With RPBE, we obtain for Pt₂Ge (P6₃/mmc) a DOS near E_F (about ±0.2 eV) of 0.518 states/eV per atom.

With r²SCAN, we obtain for RuNi₂Si₆ (P3̄m1) a DOS near E_F (about ±0.2 eV) of 0.227 states/eV per atom.

Experiment gives Mn3Ga (I4/mmm) an ordered moment of 2 μB (powder, for Mn, neutron diffraction). Calculations on Mn3Ga (Pm-3n) with revPBE yield a DOS near E_F (about ±0.2 eV) of 1.511 states/eV per atom, a spin polarization P close to the Fermi level of 40.75 % and a highest spin magnetic moment among all atomic sites of 0.855 Bohr magnetons.

With PBE+SOC, we obtain for body-centered cubic Ti a DOS near E_F (about ±0.2 eV) of 2.301 states/eV per atom and an average electron speed at the Fermi level of 2.964 10⁵ m/s.

With PBEsol, we obtain for β′-AgZn (+2.25% shear, axes [001] and [110]) a DOS near E_F (about ±0.2 eV) of 0.239 states/eV per atom, an average electron speed at the Fermi level of 14.22 10⁵ m/s, a strain energy of 1.072 meV/atom and a τ_shear of 1.335 GPa.

Calculations on Cu₃Al₅ (Pm) with revPBE+D3(BJ) yield a DOS near E_F (about ±0.2 eV) of 0.300 states/eV per atom.

Calculations on Mo₂FeB₂ (P4/mbm) (uniaxial strain ε = -1% along [100]) with PBE yield a DOS near E_F (about ±0.2 eV) of 0.530 states/eV per atom, a spin polarization P close to the Fermi level of -29.92 % and a highest spin magnetic moment among all atomic sites of 1.643 Bohr magnetons.

Calculations on TiHfCN (P4/mmm) (+1.5% biaxial strain in the (001) plane) with r²SCAN yield a DOS near E_F (about ±0.2 eV) of 0.284 states/eV per atom and an average electron speed at the Fermi level of 6.943 10⁵ m/s.